Computed values

crystal & space group & system & method & remark & result & measured \\
\hline
CoCu & #129 & 2 + 2 superlattice & EAM (force field) & - & shear modulus (Hill average) 57.01 GPa; Young's modulus (Hill average) 150.0 GPa; Poisson's ratio (Hill average) 0.316; longitudinal speed of sound in a polycrystal 4.897 km/s; transverse speed of sound in a polycrystal 2.541 km/s; elastic Debye temperature 374.9 K & - \\
Na$_2$Ag$_2$TeSe & #129 & 2 + 2 superlattice & MS2 & - & hole mass (harmonic mean over directions) 0.207 m_e & - \\
zirconium monochloride & - & sheet, two layers, turned 180°, Cl over Zr & PBE+D2 & - & work function 3.89 eV & - \\
AlGaAsP & Pmm2 & 2 + 2 superlattice & PBE & - & hole mass (harmonic mean over directions) 0.211 m_e & - \\
NiClBr & - & sheet & LDA & - & formation energy -0.67 eV per atom & - \\
Pd$_2$BiSn & #187 & - & PBE & - & density of states within about 0.4 eV of the Fermi level 0.465 states/eV per atom & - \\
FeCoB2 & Amm2 & - & PW91 & doubtful: it includes the strain energy of another functional's geometry & formation energy -0.33 eV per atom & - \\
Zn2SeTe & P3m1 & - & PBE & - & lattice constant a 4.201 Å; lattice constant c 6.900 Å; density 5.310 g/cm³; mean distance to the nearest neighbour 2.532 Å; mean distance from Se to its 4 nearest neighbours 2.527 Å & - \\
monoclinic ordered In$_{0.25}$Ga$_{0.25}$Al$_{0.5}$As$_{0.75}$Sb$_{0.25}$ & P2$_{1}$ & 2 + 2 superlattice & PBEsol & - & electron effective mass 0.05 electron masses & - \\
ScVAl$_2$Sb$_2$ & #22 & - & LDA & - & formation energy -0.20 eV per atom & - \\
Y2In & P63/mmc & - & PBE & - & volume 28.4 Å³ per atom & volume = 28.26 Å³/atom (diffraction) \\
MnCoCuAl & #99 & - & PBEsol & not the ground state & calculated band gap 0.00 eV & - \\
InGaS$_2$ & - & sheet, two layers, parallel, S over a hollow & r²SCAN & doubtful & electron affinity 4.76 eV & - \\
SnZnSe$_2$ & - & sheet, two layers, parallel, Se over Se & PBE+D3 & doubtful & electron affinity 5.62 eV & - \\
HfFeNi & #115 & 2 + 2 superlattice & PBE & - & density 11.63 g/cm³; mean distance to the nearest neighbour 2.581 Å; lattice constant a 4.895 Å; lattice constant c 6.984 Å; mean distance from Ni to its 6 nearest neighbours 2.461 Å; mean distance from Fe to its 6 nearest neighbours 2.449 Å & - \\
ScSbTe$_3$ & - & sheet, two layers, parallel, Te over Sb & r²SCAN+D3(BJ) & doubtful: the gap is so narrow that the bands may be crossed or inverted & calculated band gap 0.07 eV & - \\
Sn$_2$Ge$_2$Se$_2$TeS & #6 & 1 + 1 superlattice & rVV10 & - & formation energy -0.35 eV per atom & - \\
CdMnO$_2$ & #156 & - & MACE-MPA-0 (machine-learned potential) & not the ground state & elastic constant C44 14.58 GPa; highest zone-centre vibration of the computed cell 431.8 cm⁻¹ & - \\
HfTiH$_4$ & #123 & 1 + 1 superlattice & PBE & - & density of states within about 0.4 eV of the Fermi level 0.315 states/eV per atom & - \\
HfZrCoP & P-1 & 2 + 2 superlattice & MACE-MPA-0 (machine-learned potential) & - & volume 16.3 Å³ per atom & - \\
PdPtGeSi & #6 & 1 + 1 superlattice & PBE & - & formation energy -0.53 eV per atom & - \\
vanadium ditelluride & - & sheet, two layers, parallel, Te over a deeper Te & LDA (VWN) & - & magnetic moment 0.00 μB per atom & - \\
CuGaSeS & #24 & 1 + 1 superlattice & BLYP & - & hole mass (harmonic mean over directions) 0.173 m_e & - \\
molybdenum diselenide & - & sheet & PBE+D3(BJ) & - & electron affinity 3.72 eV & - \\
WGe2 & I4/mmm & - & SevenNet-0 (machine-learned potential) & - & formation energy -0.02 eV per atom & - \\
rutile VO2 & P42/mnm & - & PBE & - & density of states within about 0.4 eV of the Fermi level 0.521 states/eV per atom; spin polarisation near the Fermi level 79.47 %; largest spin moment on one atom 0.900 μB & - \\
InGaSSe & - & sheet, two layers, turned 180°, Se over In & r²SCAN & doubtful & ionization energy 6.47 eV & - \\
rock-salt gadolinium mononitride & - & - & PW91 & - & magnetic moment 3.50 μB per atom & saturation moment per atom = 3.3 μB (0 K) \\
MnFeCoNi & #59 & 1 + 1 superlattice & PBE & - & formation energy 0.06 eV per atom & - \\
ZrWC & #156 & - & PET-MAD-S 1.6 (machine-learned potential) & - & shear modulus (Hill average) 61.49 GPa; Young's modulus (Hill average) 168.1 GPa; elastic constant C11 383.0 GPa; elastic constant C12 110.3 GPa; elastic constant C13 132.4 GPa; elastic constant C33 378.9 GPa & - \\
cadmium(II) fluoride & - & sheet, two layers, turned 180°, F over Cd & PBE+D3(BJ) & doubtful & electron affinity 5.16 eV & - \\
CdMgSSe & #156 & - & PBEsol & - & hole mass (harmonic mean over directions) 0.483 m_e & - \\